Calculated properties

PET-MAD-S 1.6 (machine-learned potential) predicts that tetragonal ScHfIr2 [P4/mmm] has an elastic constant C44 of 73.62 GPa, a Poisson's ratio (Hill average) of 0.339, a longitudinal speed of sound in a polycrystal of 3.991 km/s, a transverse speed of sound in a polycrystal of 1.972 km/s and an elastic Debye temperature of 255.4 K.
MACE-MPA-0 (machine-learned potential) predicts that hexagonal TiTaGe [P-62m] has an elastic constant C44 of 126.5 GPa, a Poisson's ratio (Hill average) of 0.286, a longitudinal speed of sound in a polycrystal of 5.600 km/s, a transverse speed of sound in a polycrystal of 3.063 km/s and an elastic Debye temperature of 402.7 K.
PET-OMat-S (machine-learned potential) predicts that tetragonal CaPdAuGa2 [P4/nmm] has an elastic constant C44 of 26.21 GPa, a Poisson's ratio (Hill average) of 0.399, a longitudinal speed of sound in a polycrystal of 3.411 km/s, a transverse speed of sound in a polycrystal of 1.401 km/s and an elastic Debye temperature of 173.7 K.
MEAM (force field) predicts that CoPt3 [I4/mmm] has an elastic constant C44 of 104.9 GPa, a Poisson's ratio (Hill average) of 0.368, a longitudinal speed of sound in a polycrystal of 4.363 km/s, a transverse speed of sound in a polycrystal of 1.992 km/s and an elastic Debye temperature of 275.1 K.
GGA-PBEsol gives Cu2InAlSe4 [I-42m] an elastic constant C44 of 34.35 GPa, a Poisson's ratio (Hill average) of 0.336, a longitudinal speed of sound in a polycrystal of 4.364 km/s, a transverse speed of sound in a polycrystal of 2.167 km/s and an elastic Debye temperature of 255.8 K.
PET-OMat-S (machine-learned potential) predicts that hexagonal Sc2RhGa3 [P63/mmc] has an elastic constant C44 of 75.53 GPa, a Poisson's ratio (Hill average) of 0.259, a longitudinal speed of sound in a polycrystal of 5.332 km/s, a transverse speed of sound in a polycrystal of 3.042 km/s and an elastic Debye temperature of 391.5 K.
rVV10 gives tetragonal TlCuS [P4/nmm] an elastic constant C44 of 6.49 GPa and a Poisson's ratio (Hill average) of 0.384.
PET-OMat-S+D3(BJ) (machine-learned potential) predicts that Sc2In2GaN5 [R3m] has an elastic constant C44 of 95.25 GPa and a Poisson's ratio (Hill average) of 0.265.
PET-OMat-S (machine-learned potential) gives trigonal Nb2Mo6C3N5 [P3m1] an elastic constant C44 of 199.8 GPa and a Poisson's ratio (Hill average) of 0.250.
PET-OMat-S (machine-learned potential) gives hexagonal Zr3FeAl3Si2 [P-62m] an elastic constant C44 of 104.8 GPa, a Poisson's ratio (Hill average) of 0.253, a longitudinal speed of sound in a polycrystal of 6.648 km/s, a transverse speed of sound in a polycrystal of 3.825 km/s and an elastic Debye temperature of 496.2 K.
PET-MAD-S 1.6 (machine-learned potential) gives tetragonal MgTaOs2 [P4/mmm] an elastic constant C44 of 91.95 GPa, a Poisson's ratio (Hill average) of 0.254, a longitudinal speed of sound in a polycrystal of 4.421 km/s, a transverse speed of sound in a polycrystal of 2.538 km/s and an elastic Debye temperature of 336.3 K.
PET-MAD-S 1.6 (machine-learned potential) gives tetragonal LaZrAs [P4/nmm] an elastic constant C44 of 33.81 GPa, a Poisson's ratio (Hill average) of 0.290, a longitudinal speed of sound in a polycrystal of 3.885 km/s, a transverse speed of sound in a polycrystal of 2.111 km/s and an elastic Debye temperature of 240.9 K.
MACE-MPA-0 (machine-learned potential) predicts that tetragonal Mn2CoZn [P4mm] has an elastic constant C44 of 112.3 GPa and a Poisson's ratio (Hill average) of 0.258.
SevenNet-0 (machine-learned potential) predicts that infinite-layer BaCuO2 has an elastic constant C44 of 44.96 GPa, a Poisson's ratio (Hill average) of 0.267, a longitudinal speed of sound in a polycrystal of 5.125 km/s, a transverse speed of sound in a polycrystal of 2.889 km/s and an elastic Debye temperature of 382.7 K.
In experiments on KN3 (I4/mcm), the C44 is 8.8 GPa (ultrasonic). PET-OMat-S (machine-learned potential) predicts that tetragonal KN3 [I4/mcm] has an elastic constant C44 of 9.11 GPa, a Poisson's ratio (Hill average) of 0.238, a longitudinal speed of sound in a polycrystal of 4.324 km/s, a transverse speed of sound in a polycrystal of 2.537 km/s and an elastic Debye temperature of 323.0 K.
MEAM (force field) gives rhombohedral Mn3Fe4 [R3m] (remark: not the ground state) an elastic constant C44 of 33.69 GPa, a Poisson's ratio (Hill average) of 0.377, a longitudinal speed of sound in a polycrystal of 5.265 km/s, a transverse speed of sound in a polycrystal of 2.339 km/s and an elastic Debye temperature of 342.7 K.
PET-OMat-S (machine-learned potential) predicts that tetragonal Hf4MnFe3 [P4/mmm] has an elastic constant C44 of 59.27 GPa, a Poisson's ratio (Hill average) of 0.296, a longitudinal speed of sound in a polycrystal of 4.639 km/s, a transverse speed of sound in a polycrystal of 2.495 km/s and an elastic Debye temperature of 333.1 K.
r²SCAN predicts that rhombohedral Zn2Pt3Si [R-3m] has an elastic constant C44 of 29.29 GPa, a Poisson's ratio (Hill average) of 0.373, a longitudinal speed of sound in a polycrystal of 4.310 km/s, a transverse speed of sound in a polycrystal of 1.942 km/s and an elastic Debye temperature of 262.1 K.
PET-MAD-S 1.6 (machine-learned potential) gives rhombohedral VTa2NbC4 [R-3m] an elastic constant C44 of 201.9 GPa, a Poisson's ratio (Hill average) of 0.230, a longitudinal speed of sound in a polycrystal of 6.394 km/s, a transverse speed of sound in a polycrystal of 3.785 km/s and an elastic Debye temperature of 567.8 K.
MACE-MPA-0 (machine-learned potential) predicts that hexagonal RbZnP [P-6m2] has an elastic constant C44 of 14.55 GPa, a Poisson's ratio (Hill average) of 0.248, a longitudinal speed of sound in a polycrystal of 4.205 km/s, a transverse speed of sound in a polycrystal of 2.434 km/s and an elastic Debye temperature of 267.2 K.
EAM (force field) gives tetragonal Pd2NiAu [P4/mmm] an elastic constant C44 of 64.76 GPa, a Poisson's ratio (Hill average) of 0.386, a longitudinal speed of sound in a polycrystal of 4.071 km/s, a transverse speed of sound in a polycrystal of 1.751 km/s and an elastic Debye temperature of 241.3 K.
PET-OMat-S (machine-learned potential) predicts that tetragonal Ru2NiAl2 [I4mm] has an elastic constant C44 of 121.6 GPa, a Poisson's ratio (Hill average) of 0.307, a longitudinal speed of sound in a polycrystal of 6.184 km/s, a transverse speed of sound in a polycrystal of 3.261 km/s and an elastic Debye temperature of 460.7 K.
SevenNet-l3i5 (machine-learned potential) gives Mg2AgGaSe4 [I-42m] an elastic constant C44 of 20.72 GPa, a highest zone-centre vibration of the computed cell of 263.5 cm⁻¹, a Poisson's ratio (Hill average) of 0.349, a longitudinal speed of sound in a polycrystal of 3.929 km/s, a transverse speed of sound in a polycrystal of 1.892 km/s and an elastic Debye temperature of 212.4 K.
SevenNet-0 (machine-learned potential) gives tetragonal CaLaSe2 [P4/mmm] an elastic constant C44 of 11.88 GPa and a Poisson's ratio (Hill average) of 0.330.
PET-OMat-S (machine-learned potential) gives Fe4RhPd4 [I4/mmm] an elastic constant C44 of 79.41 GPa, a Poisson's ratio (Hill average) of 0.335, a longitudinal speed of sound in a polycrystal of 4.832 km/s, a transverse speed of sound in a polycrystal of 2.405 km/s and an elastic Debye temperature of 333.8 K.
PET-MAD-S 1.6 (machine-learned potential) predicts that Ti4RhPd [P4/mmm] has an elastic constant C44 of 90.58 GPa, a Poisson's ratio (Hill average) of 0.310, a longitudinal speed of sound in a polycrystal of 5.519 km/s, a transverse speed of sound in a polycrystal of 2.898 km/s and an elastic Debye temperature of 386.2 K.
PET-OMat-S (machine-learned potential) predicts that tetragonal MnFe5PdNi3 [P4mm] has an elastic constant C44 of 120.4 GPa and a Poisson's ratio (Hill average) of 0.162.
GGA-PBEsol gives cubic Cs2KRhCl6 [Fm-3m] an elastic constant C44 of 6.04 GPa, a Poisson's ratio (Hill average) of 0.294, a longitudinal speed of sound in a polycrystal of 3.140 km/s, a transverse speed of sound in a polycrystal of 1.695 km/s and an elastic Debye temperature of 183.1 K.
PET-OMat-S (machine-learned potential) gives hexagonal Fe3PbGe2 [P6/mmm] an elastic constant C44 of 56.52 GPa, a highest zone-centre vibration of the computed cell of 276.9 cm⁻¹, a Poisson's ratio (Hill average) of 0.265, a longitudinal speed of sound in a polycrystal of 4.625 km/s, a transverse speed of sound in a polycrystal of 2.617 km/s and an elastic Debye temperature of 344.9 K.
MACE-MPA-0 (machine-learned potential) predicts that ScIn3Al4N8 [P3m1] has an elastic constant C44 of 53.20 GPa and a Poisson's ratio (Hill average) of 0.313.
PET-OMat-S (machine-learned potential) predicts that CoNi2Sn4 [R-3m] has an elastic constant C44 of 60.59 GPa and a Poisson's ratio (Hill average) of 0.315.
SevenNet-0 (machine-learned potential) predicts that trigonal K3H2Cl [P-3m1] has an elastic constant C44 of 10.78 GPa, a Poisson's ratio (Hill average) of 0.251, a longitudinal speed of sound in a polycrystal of 4.171 km/s, a transverse speed of sound in a polycrystal of 2.406 km/s and an elastic Debye temperature of 266.6 K.